DFT results

| crystal | symmetry | system | theory | remark | result | measured |
|---|---|---|---|---|---|---|
| monoclinic Ge4S2TeSe | Pm, no. 6 | - | rVV10 | - | lattice constant a 4.591 Å; lattice constant b 3.912 Å; lattice constant c 11.16 Å; density 4.651 g/cm³; mean distance to the nearest neighbour 2.532 Å; β of the conventional cell 90.14 ° | - |
| GeSb2Se2Te2 | - | sheet, +1.2% equibiaxial in-plane strain | CHGNet 0.3.0 (machine-learned potential) | - | energy relative to the unstrained cell 0.721 meV/atom; mean in-plane stress, positive in tension 0.528 N/m | - |
| rhombohedral HgIn | R-3m, no. 166 | -2.25% equibiaxial strain in (0001) | DFT-PBEsol | - | density of states within about 0.2 eV of the Fermi level 0.447 states/eV per atom; mean Fermi velocity 12.14 10⁵ m/s | - |
| λ-LaBO3 | - | at a pressure of 3 GPa | DFT-PBEsol | - | lowest optical phonon at the zone centre (negative if imaginary) 105.8 cm⁻¹ | - |
| monoclinic LiFeAs2O7 | C2, no. 5 | - | PBE+U | - | net magnetic moment 0.0 μB per atom | - |
| orthorhombic Ta2VC3 | Immm, no. 71 | -1.5% equibiaxial strain in (100) | DFT (LDA) | - | density of states within about 0.2 eV of the Fermi level 0.408 states/eV per atom; mean in-plane stress, positive in tension -11.39 GPa | - |
| tetragonal Ba2ZrSnO6 | P4/mmm, no. 123 | -0.5% equibiaxial strain in (001) | rigid-ion Morse (force field) | - | energy relative to the unstrained cell 0.822 meV/atom; mean in-plane stress, positive in tension -1.855 GPa | - |
| trigonal CaSnPbCl6 | P312, no. 149 | +1.2% equibiaxial strain in (0001) | revTPSS | - | hole mass (harmonic mean over directions) 0.852 m_e | - |
| rhombohedral AlBNAs | R3m, no. 160 | biaxially strained by -2.25% in the (0001) plane, cell otherwise fixed | DFT-PBE | - | energy relative to the unstrained cell 16.27 meV/atom; mean in-plane stress, positive in tension -9.653 GPa | - |
| monoclinic CuGaBr4 | C2/m, no. 12 | ε_[010] = +1%, uniaxial | SevenNet-l3i5+D3(BJ) (machine-learned potential) | - | volume 25 Å³ per atom | - |
| rhombohedral YAlO3 | R-3c, no. 167 | ε_[0001] = -3.6%, uniaxial | DFT-PBE | - | volume 10 Å³ per atom | unstrained YAlO3 (P63/mmc): volume = 12.34 Å³/atom (diffraction) |
| orthorhombic CoCuGe2 | Pmn2_1, no. 31 | - | SevenNet-0 (machine-learned potential) | - | volume 14 Å³ per atom | - |
| trigonal Mo2S2SeTe | P3m1, no. 156 | -2.4% equibiaxial strain in (0001) | DFT (LDA) | - | volume 19 Å³ per atom | - |
| trigonal Zn6S5Te | P3m1, no. 156 | - | MACE-MPA-0 (machine-learned potential) | - | bulk modulus 61 GPa | - |
| tetragonal TaGe2 | I4/mmm, no. 139 | - | SevenNet-l3i5 (machine-learned potential) | - | volume 17 Å³ per atom | TaGe2 (P6222): volume = 15.79 Å³/atom (diffraction) |
| monoclinic Sc5AlN6 | C2/m, no. 12 | - | DFT-PBEsol | - | mean distance from the Al site to its 6 nearest neighbours 2.147 Å | - |
| B2 AlPt | - | - | DFT-PBE | - | calculated band gap 0.0 eV | AlPt (P213): band gap = 0 eV (a metal, no gap) |
| rhombohedral ordered Cd0.5Zn0.5Te | R3m, no. 160 | [1-100]–[11-20] shear strain: +2.25% | revPBE+D3(BJ) | - | hole mass (harmonic mean over directions) 0.185 m_e; energy relative to the unstrained cell 0.918 meV/atom; shear stress 0.418 GPa | - |
| ZB InAs | - | -1% equibiaxial strain in (001) | PBE+D3 | - | energy relative to the unstrained cell 1.247 meV/atom; mean in-plane stress, positive in tension -0.697 GPa | - |
| monoclinic TiNbMo4 | P2/m, no. 10 | at a pressure of 1.5 GPa | DFT (r2SCAN) | - | lattice constant a 2.794 Å; lattice constant b 4.445 Å; lattice constant c 7.691 Å; density 9.119 g/cm³; mean distance to the nearest neighbour 2.702 Å; shortest distance from Ti to its first shell of neighbours 2.717 Å | - |
| rocksalt BN | - | - | GFN1-xTB (tight binding) | - | volume 5 Å³ per atom | BN (F-43m): volume = 5.91 Å³/atom (diffraction) |
| zinc-blende AlP | F-43m | - | GFN1-xTB (tight binding) | - | shear modulus (Hill average) 38.01 GPa; Young's modulus (Hill average) 96.53 GPa; elastic constant C11 103.2 GPa; elastic constant C12 53.30 GPa; elastic constant C44 50.41 GPa; Poisson's ratio (Hill average) 0.270 | - |
| orthorhombic ordered W0.5Mo0.5S3 | Amm2, no. 38 | - | rev-vdW-DF2 | doubtful | density of states within about 0.2 eV of the Fermi level 0.363 states/eV per atom | - |
| tetragonal YMnSi | P4/nmm, no. 129 | - | DFT-PBEsol | - | formation energy -0.6 eV per atom | - |
| orthorhombic HfSi3O8 | Immm, no. 71 | using the GeSi3O8 cell parameters | DFT-PBE | - | mean distance to the nearest neighbour 1.769 Å; mean distance from the Hf site to its 6 nearest neighbours 1.972 Å | - |
| tetragonal ordered IrGe0.4Si0.6 | P4/mmm, no. 123 | using the Co5Ge2Si3 cell parameters | DFT-PBEsol | - | mean distance to the nearest neighbour 2.409 Å; mean distance from the Ir site to its first shell of neighbours 2.563 Å | - |
| cubic ZnTe | F-43m, no. 216 | - | HSE06@PBE | - | calculated band gap 2.2 eV | band gap = 2.26 eV (bulk) |
| α-quartz-type GaAsO4 | P3121 | -0.8% uniaxial strain along [11-20] | DFT-PBEsol | - | mean transverse strain 0.203 % | - |
| In2GaAl3P2N4 | P1 | +3.6% biaxial strain in the (001) plane | HSE06@PBE | - | calculated smallest direct gap 1.780 eV | - |
| monoclinic CaGa4O7 | C2/c, no. 15 | ε_[001] = -1%, uniaxial | HSE06@PBE | - | calculated band gap 4.1 eV | - |
| trigonal HfCrCN | P3m1, no. 156 | - | MACE-MPA-0 (machine-learned potential) | without LO-TO splitting | highest zone-center phonon frequency 549 cm⁻¹ | - |
| Hf3VAlSi3 | Pm | +3.6% uniaxial strain along [010] | DFT-PBEsol | - | density of states within about 0.2 eV of the Fermi level 0.352 states/eV per atom; energy relative to the unstrained cell 11.16 meV/atom; uniaxial stress, positive in tension 6.104 GPa | - |